* ε-Fe3C, -0.75% (0001) biaxial strain: DFT-PBEsol a 4.547 angstrom, unit-cell parameter c 4.284 angstrom, theoretical density 7.773 g cm⁻³, ⟨d_NN⟩ 1.884 angstrom, shortest Fe–X distance (X in the first shell) 1.884 angstrom, distance from iron to the furthest atom in its first coordination sphere 1.884 angstrom [observed: unstrained Fe3C (Pnma): density 7694 kg/m³ (298 K); unstrained Fe3C (ε, P6322): a = 4.77, c = 4.35 Å]
* Cu2GeS3 (Imm2), +3% biaxial strain in the (100) plane: DFT-r2SCAN a 3.653 angstrom, lattice parameter b 11.44 angstrom, unit-cell parameter c 5.435 angstrom, theoretical density 4.328 g cm⁻³, ⟨d_NN⟩ 2.275 angstrom, shortest Ge–X distance (X in the first shell) 2.233 angstrom [observed: unstrained Cu2GeS3 (tetragonal): density 4.45 g/cm³]
* Pu (I4/mmm): DFT-PBEsol (remark: doubtful) a 2.833 angstrom, ⟨d_NN⟩ 2.833 angstrom
* Ag1 Cu1 Ni1 (Imma, orthorhombic), at a pressure of 4.5 GPa: DFT-r2SCAN a 4.787 angstrom, lattice parameter b 4.714 angstrom, unit-cell parameter c 6.758 angstrom, theoretical density 10.02 g cm⁻³, ⟨d_NN⟩ 2.504 angstrom, mean Ag-site bond distance (CN = 16) 2.822 angstrom
* Ba2SnIn (Cm), -1.5% uniaxial strain along [100]: DFT-r2SCAN a 8.227 angstrom, lattice parameter b 4.846 angstrom, unit-cell parameter c 9.789 angstrom, theoretical density 4.503 g cm⁻³, ⟨d_NN⟩ 3.179 angstrom, shortest In–X distance (X in the first shell) 2.920 angstrom
* Al1 Cu1 Se4 Sn1 (Imma, orthorhombic): DFT-r2SCAN a 7.559 angstrom, lattice parameter b 7.682 angstrom, unit-cell parameter c 10.76 angstrom, theoretical density 5.582 g cm⁻³, ⟨d_NN⟩ 2.488 angstrom
* Ca3HfTiO7 (I4mm), at 12 GPa: DFT-r2SCAN a 3.887 angstrom, unit-cell parameter c 19.30 angstrom, theoretical density 5.221 g cm⁻³, ⟨d_NN⟩ 2.032 angstrom, shortest Ca–X distance (X in the first shell) 2.158 angstrom, distance from calcium to the furthest atom in its first coordination sphere 2.789 angstrom
* Br4 Hg1 Ti2 (C2/m, monoclinic): r²SCAN+rVV10 a 18.51 angstrom, lattice parameter b 3.403 angstrom, unit-cell parameter c 6.146 angstrom, theoretical density 5.294 g cm⁻³, ⟨d_NN⟩ 2.712 angstrom, β angle of the conventional unit cell 93.29 degrees
* Al3 Cu3 Ru4 (Cm, monoclinic), +1.6% (001) biaxial strain: DFT-r2SCAN a 15.52 angstrom, lattice parameter b 2.936 angstrom, unit-cell parameter c 5.936 angstrom, theoretical density 8.483 g cm⁻³, ⟨d_NN⟩ 2.554 angstrom, shortest Ru–X distance (X in the first shell) 2.555 angstrom
* Co1 Fe1 Si1 (Pnma, orthorhombic): DFT-PBEsol (remark: doubtful: the run may have ended in a false, metastable or unconverged electronic or spin state) a 4.800 angstrom, lattice parameter b 3.718 angstrom, unit-cell parameter c 7.034 angstrom, theoretical density 7.559 g cm⁻³, ⟨d_NN⟩ 2.308 angstrom, shortest Si–X distance (X in the first shell) 2.283 angstrom [observed: a = 4.942, b = 3.776, c = 7.172 Å (powder, Guinier X-ray diffraction, on the paper's own axes)]
* As3 Cd2 I1 (C2/c, monoclinic), +1% (010) biaxial strain: DFT-r2SCAN a 8.610 angstrom, lattice parameter b 9.599 angstrom, unit-cell parameter c 8.132 angstrom, theoretical density 5.793 g cm⁻³, ⟨d_NN⟩ 2.614 angstrom, shortest Cd–X distance (X in the first shell) 2.678 angstrom [observed: As3 Cd2 I1 (C2/c): a = 8.436, b = 9.594, c = 7.952 Å (diffraction structure refinement, on the paper's own axes)]
* Ni8 V1 (I4/mmm, tetragonal): DFT-r2SCAN a 7.413 angstrom, unit-cell parameter c 3.484 angstrom, theoretical density 9.030 g cm⁻³, ⟨d_NN⟩ 2.457 angstrom
* In2NP (Cm): DFT-r2SCAN a 19.96 angstrom, lattice parameter b 3.845 angstrom, unit-cell parameter c 6.313 angstrom, theoretical density 5.647 g cm⁻³, ⟨d_NN⟩ 2.268 angstrom, β angle of the conventional unit cell 90.03 degrees
* Pd3Au3In2 (Pmmm), -1.5% uniaxial strain along [001]: DFT-r2SCAN a 4.145 angstrom, lattice parameter b 4.173 angstrom, unit-cell parameter c 7.886 angstrom, theoretical density 13.87 g cm⁻³, ⟨d_NN⟩ 2.840 angstrom, shortest Pd–X distance (X in the first shell) 2.813 angstrom
* O4 Rb3 Re1 (Imm2, orthorhombic), under uniaxial strain of +1.2% in the [001] direction: DFT-PBEsol a 6.387 angstrom, lattice parameter b 9.081 angstrom, unit-cell parameter c 6.051 angstrom, theoretical density 4.793 g cm⁻³, ⟨d_NN⟩ 2.159 angstrom, shortest Re–X distance (X in the first shell) 1.797 angstrom
* Al1 B1 Ga2 P3 Sb1 (P3m1, trigonal), +0.75% (0001) biaxial strain: DFT-r2SCAN a 3.836 angstrom, unit-cell parameter c 12.73 angstrom, theoretical density 4.011 g cm⁻³, ⟨d_NN⟩ 2.324 angstrom, shortest Sb–X distance (X in the first shell) 2.300 angstrom, distance from antimony to the furthest atom in its first coordination sphere 2.518 angstrom